Computed values

According to r²SCAN, a neutral Mo vacancy in VMoN2 in P63/mmc (32-atom cell, from the pure elements) (remark: doubtful: it includes the strain energy of another functional's geometry) has a formation energy of 1.70 eV.

According to RPBE, O incorporated on the N sublattice (ON) (next to 2 Al and 4 Ga) in Al2GaN3 in I4/mmm (substitution level 1/15) (remark: doubtful: it includes the strain energy of another functional's geometry) has a substitution energy of -1.04 eV.

At the PET-OMAD-S (machine-learned potential) level, Be2Cd4ZnHgSe8 in Cm shows a shear modulus (Hill average) of 19.47 GPa, a Young's modulus (Hill average) of 52.28 GPa, a highest zone-centre vibration of the computed cell of 473.6 cm⁻¹ and an energy of mixing from BeCd2ZnSe4 and BeCd2HgSe4 in the Pm structure of 1.844 meV/atom.

At the PBE+D4 level, L12 AuAg3(111) surface (4.8 Å slab) (remark: doubtful: it includes the strain energy of another functional's geometry) shows a surface energy of 1.27 J/m².

According to r²SCAN, Ge2Si in Pm has a lattice constant a of 5.579 Å, a lattice constant b of 3.953 Å and a lattice constant c of 11.84 Å.

At the GGA-PBE level, NiSbSe in P213 shows a density of states within about 0.4 eV of the Fermi level of 0.449 states/eV per atom.

At the PET-OMAD-S (machine-learned potential) level, a neutral Si interstitial in Al8C3Si3 in P1 (28-atom cell, from the pure elements) shows a formation energy of 0.72 eV.

Experimentally, VTe2 (P-3m1) has a work function of 4.7 eV (film, 1 layer, (001) face, 300 K, synchrotron photoemission). At the LDA level, a sheet of 2H-VTe2 in P63/mmc (1 layer) shows a work function of 5.31 eV.

According to GGA-PBEsol, MgCd7S4Te2Se2 in Pm has a volume of 27.6 Å³ per atom.

At the LDA level, Zn6Te5Se in P-4m2 shows an electron effective mass of 0.09 electron masses.

According to GGA-PBEsol, C incorporated on the N sublattice (CN) (site 1 of 3) in Hf2Ti3N5 in C2/m (substitution level 1/15) has a substitution energy of 1.80 eV.

According to GGA-PBEsol, a neutral Mo-on-W antisite in W2MoSi6 in C222 (36-atom cell, from the pure elements) (remark: doubtful: it includes the strain energy of another functional's geometry) has a formation energy of -0.58 eV.

At the PET-MAD-S 1.6 (machine-learned potential) level, InGaAlBSb4 in Cm shows a volume of 27.5 Å³ per atom.

According to rev-vdW-DF2, a 2D form of 1T-hafnium disulfide in P-3m1 (layer number N = 1) has a cleavage energy of 0.31 J/m².

At the GGA-PBE level, the (010) surface of GaBO2S in Ima2 (18.0 Å film) (remark: doubtful: it includes the strain energy of another functional's geometry) shows a surface energy of 0.37 J/m².

According to GGA-PBEsol, Al incorporated on the Si sublattice (AlSi) in Ge9Si in I-4m2 (substitution level 1/5) has a calculated gap between filled and empty levels of 0.000 eV and a calculated widest gap near the Fermi level of 0.220 eV.

At the GGA-PBE level, a (100) surface slab of RuCoGeSi (about 14 Å thick, orientation given in the ordered crystal's axes, with lead in place of the outermost germanium) shows a magnetic moment of 0.08 μB per atom.

At the HSE level, a neutral In vacancy (site 3 of 5) in In5Al3N8 in Cm (32-atom cell) shows a net spin moment of the cell of 3 μB and a largest spin moment on one atom of 0.581 μB.

At the GGA-PBEsol level, CoAgCu3(010) surface in Imm2 (7.2 Å slab) shows a mean distance to the nearest neighbour of 2.492 Å, a distance between the film's outermost nuclei of 5.664 Å and a shortest distance between two atoms of 2.439 Å.

At the PBE+D3(BJ) level, the (001) surface of NaPF6 in Fm-3m (3.9 Å film) shows an ionization energy of 9.10 eV.

According to PET-OMAD-S (machine-learned potential), Ba2Sb(100) surface in I4/mmm (5.3 Å slab) has a surface energy of 0.19 J/m².

According to GGA-PBEsol, a neutral vacancy on the Hf sublattice (VHf) in HfTiSi4 in Amm2 (calculated in a cell of 30 atoms) has a mean outward shift of the defect site's first shell of neighbours of -0.129 Å and a largest shift of a host atom of 0.239 Å.

According to GGA-PBEsol, CoNiSi4 in R-3m has a lattice constant a of 3.768 Å, a lattice constant c of 18.51 Å, a density of 5.032 g/cm³, a mean distance to the nearest neighbour of 2.291 Å and a shortest distance between two atoms of 2.276 Å.

At the GGA-PBE level, C54 titanium digermanide(100) surface (3.7 Å slab) (remark: doubtful: it includes the strain energy of another functional's geometry) shows a surface energy of 1.45 J/m².

According to PBE+D3(BJ), a 2D form of Sb2SeTe2 in R3m (layer number N = 1) has a formation energy of -0.07 eV per atom.

At the r²SCAN level, CdZnSe2(11-20) surface in P3m1 (12.4 Å slab) shows an ionization energy of 5.97 eV.

At the r²SCAN level, a neutral vacancy on the Al sublattice (VAl) in B2 AlIr in Pm-3m (calculated in a cell of 32 atoms) (remark: doubtful) shows a density of states within about 0.4 eV of the Fermi level of 0.121 states/eV per atom.

As measured, Al2O3 (phase not stated) has an electron affinity of 1.92 eV. At the LDA level, the (0001) surface of Al2O3 in P3121 (11.0 Å film) shows an electron affinity of 3.87 eV.

According to GGA-PBE, the (10-10) surface of PdNi in R-3m (4.7 Å film) has a surface energy of 1.64 J/m².

At the GGA-PBEsol level, KAgBr2 in P-3m1 shows a formation energy of -1.08 eV per atom.

When Sb2Te3 (R-3m) is measured, the volume is 31.24 Å³/atom (diffraction). At the PBE+D3(BJ) level, Sb2Te3 (antimony telluride) in C2/m shows a volume of 32.1 Å³ per atom.

According to PET-OMAD-S (machine-learned potential), TaNb4VN6 in Amm2 has a formation energy of -1.30 eV per atom.